formula	space group	case	measured	method	remark	result
YPo	Fm-3m	-	volume = 30.53 Å³/atom (diffraction)	optPBE-vdW	-	volume 32.2 Å³/atom
La2TiIr4P3	P-4m2	neutral lanthanum antisite on the iridium site (site 3 of 3), cell size N_atoms = 30	-	DFT-r2SCAN	-	mean outward shift of the defect site's first shell of neighbours 0.151 Å; largest shift of a host atom 0.450 Å
ordered In0.375Ga0.625As	P1	neutral vacant indium site (site 3 of 3), 32-atom supercell, referenced to the pure elements	-	DFT-PBEsol	doubtful	formation energy 2.91 eV
Cs4SnPb3Br12	I4/m	-	-	MACE-MPA-0 (machine-learned potential)	-	transverse speed of sound in a polycrystal 1.282 km/s; elastic Debye temperature 123.0 K
OsRuP4	P2/m	(110) surface plane, slab thickness = 12.6 Å	-	SevenNet-0 (machine-learned potential)	-	surface energy 0.50 J/m2
BAl3N2As2	Cm	-	-	DFT-HSE06	-	calculated band gap 0.53 eV
Sr3Pd3Si	P-1	neutral vacant strontium site (next to 5 Pd and 3 Si), cell size N_atoms = 28	-	DFT-r2SCAN	-	density of states within about 0.4 eV of the Fermi level 0.425 states/eV per atom
BiSF	P63mc	(11-20) surface plane, slab thickness = 4.0 Å	-	PET-MAD-S 1.6+D3(BJ) (machine-learned potential)	-	surface energy 0.45 J/m2
PtTeCl2	P-1	free-standing 2D crystal, 4 monolayers	-	rVV10	-	electron affinity 5.94 eV
ordered K0.5Na0.5NbS3	Cm	-	-	DFT-PBEsol	-	formation energy -1.02 eV/atom
FeAlGe	P42/mmc	-	-	DFT-r2SCAN	-	formation energy 0.02 eV/atom
La2RuZn3	R-3m	neutral zinc antisite on the lanthanum site, 24-atom supercell, referenced to the pure elements	-	DFT-PBEsol	-	formation energy 0.58 eV
Mn6Ga5	P63/mmc	neutral hydrogen interstitial defect, cell size N_atoms = 44	-	optPBE-vdW	-	density of states within about 0.4 eV of the Fermi level 0.844 states/eV per atom; spin polarisation near the Fermi level -17.35 %; net spin moment of the cell 61.11 μB; largest spin moment on one atom 2.840 μB
TaIr	Pmma	-	-	MACE-MPA-0 (machine-learned potential)	-	formation energy -0.59 eV/atom
Zr4PtCu	P2/m	-	-	DFT-r2SCAN	-	density of states within about 0.4 eV of the Fermi level 0.700 states/eV per atom
LaCO	C2/m	gadolinium on the lanthanum site, 1 of 8 replaced	-	DFT-HSE06	-	calculated widest gap near the Fermi level 4.438 eV; calculated gap between filled and empty levels 4.438 eV; net spin moment of the cell 7 μB; largest spin moment on one atom 6.941 μB
Y3Fe2B2N3	I4/mmm	(100) surface, 5.1 Å film	-	DFT-r2SCAN	-	magnetic moment 0.40 μB/atom
La3Co2In4	P3	neutral indium antisite on the cobalt site (9-fold site), cell size N_atoms = 27	-	HISS	-	density of states within about 0.4 eV of the Fermi level 0.490 states/eV per atom
Mg2PdAl	P63/mmc	(0001) surface plane, slab thickness = 8.6 Å	-	DFT-PBEsol	-	work function 3.02 eV
UAg2Tl2Se4	C2/m	(010) surface plane, slab thickness = 8.3 Å	-	DFT (LDA)	doubtful: the gap is so narrow that the bands may be crossed or inverted	calculated band gap 0.02 eV
RuIr	I41/amd	(110) surface plane, slab thickness = 5.4 Å	-	DFT-PBEsol	-	surface energy 3.41 J/m2
Nb5Cr4Fe	P4/mmm	(101) surface plane, slab thickness = 9.0 Å	-	DFT-r2SCAN	-	work function 3.87 eV
AlB4N5	Imm2	neutral vacant aluminum site, cell size N_atoms = 50	-	DFT-PBEsol	-	net spin moment of the cell 1 μB; largest spin moment on one atom 0.248 μB
ilmenite CdSnO3	R-3	neutral C interstitial, 40-atom cell	undoped CdSnO3 (ilmenite, R-3): band gap = 3.07 eV	DFT-HSE06	-	calculated widest gap near the Fermi level 2.467 eV; calculated gap between filled and empty levels 0.490 eV